Computed values

- MgSe [P42/mnm], at 1.5 GPa: HSE lattice parameter a 7.065 angstrom, c-axis lattice parameter 4.250 angstrom, mass density 3.233 g cm⁻³, mean nearest-neighbour distance 2.528 angstrom, d_min(Mg–first shell) 2.528 angstrom, longest Mg bond length in the first coordination shell 2.567 angstrom [experiment: MgSe (halite type, Fm-3m) at ambient pressure: density = 4.27 g/cm³]
- MgZn3S3Se [Amm2], (001)-plane biaxial strain: -1%: r²SCAN lattice parameter a 3.866 angstrom, b lattice parameter 7.744 angstrom, c-axis lattice parameter 11.20 angstrom, mass density 3.918 g cm⁻³, mean nearest-neighbour distance 2.353 angstrom, d_min(Se–first shell) 2.439 angstrom
- CsNaHgTe2 [I-4m2]: HSE lattice parameter a 4.820 angstrom, c-axis lattice parameter 15.86 angstrom, mass density 5.511 g cm⁻³, mean nearest-neighbour distance 3.192 angstrom
- Ga2BP3 [P3m1], (0001)-plane biaxial strain: -2.25%: r²SCAN lattice parameter a 3.565 angstrom, c-axis lattice parameter 9.108 angstrom, mass density 4.028 g cm⁻³, mean nearest-neighbour distance 2.142 angstrom, d_min(P–first shell) 1.962 angstrom, longest P bond length in the first coordination shell 2.344 angstrom
- V2WMo [Fm-3m], at 3 gigapascals: r²SCAN lattice parameter a 6.098 angstrom, mass density 11.18 g cm⁻³, mean nearest-neighbour distance 2.641 angstrom, d_min(W–first shell) 2.641 angstrom, longest W bond length in the first coordination shell 2.641 angstrom, (V − V_0)/V_0 -1.174 %
- Pb2Sn4Se5Te [P3m1]: r²SCAN lattice parameter a 4.327 angstrom, c-axis lattice parameter 21.51 angstrom, mass density 6.720 g cm⁻³, mean nearest-neighbour distance 2.973 angstrom
- Na2YBiTe3Se [Pm]: r²SCAN lattice parameter a 7.648 angstrom, b lattice parameter 4.366 angstrom, c-axis lattice parameter 7.837 angstrom, mass density 5.402 g cm⁻³, mean nearest-neighbour distance 3.030 angstrom, β angle of the conventional unit cell 108.8 °
- ZnAs [Pbca], at 8 GPa: r²SCAN lattice parameter a 5.498 angstrom, b lattice parameter 7.059 angstrom, c-axis lattice parameter 7.321 angstrom, mass density 6.560 g cm⁻³, mean nearest-neighbour distance 2.395 angstrom, d_min(As–first shell) 2.393 angstrom [experiment: ZnAs (Pbca): a = 5.661, b = 7.277, c = 7.56 Å (100 K, diffraction, on the paper's own axes)]
- hexagonal diamond Si [P6_3/mmc], (0001)-plane biaxial strain: +1.5%: r²SCAN lattice parameter a 3.887 angstrom, c-axis lattice parameter 6.309 angstrom, mass density 2.260 g cm⁻³, mean nearest-neighbour distance 2.373 angstrom, d_min(Si–first shell) 2.373 angstrom, longest Si bond length in the first coordination shell 2.376 angstrom [experiment: unstrained Si (cubic, Fd-3m): density = 2.33 g/cm³ (298 K); unstrained Si (δ-Si, α-La type, P63/mmc): a = 3.8, c = 6.28 Å (decompressed from β-Si)]
- MgYAuAg [F-43m]: r²SCAN lattice parameter a 6.916 angstrom, mass density 8.395 g cm⁻³, mean nearest-neighbour distance 2.995 angstrom
- Hf2TaSe4Te2 [C2/m]: rVV10 lattice parameter a 14.43 angstrom, b lattice parameter 3.768 angstrom, c-axis lattice parameter 9.444 angstrom, mass density 7.596 g cm⁻³, mean nearest-neighbour distance 2.705 angstrom, β angle of the conventional unit cell 109.3 °
- LiLuC2O6 [R-3]: r²SCAN lattice parameter a 4.798 angstrom, c-axis lattice parameter 15.62 angstrom, mass density 4.831 g cm⁻³, mean nearest-neighbour distance 1.469 angstrom, C–neighbour distance averaged over the 3 closest atoms 1.285 angstrom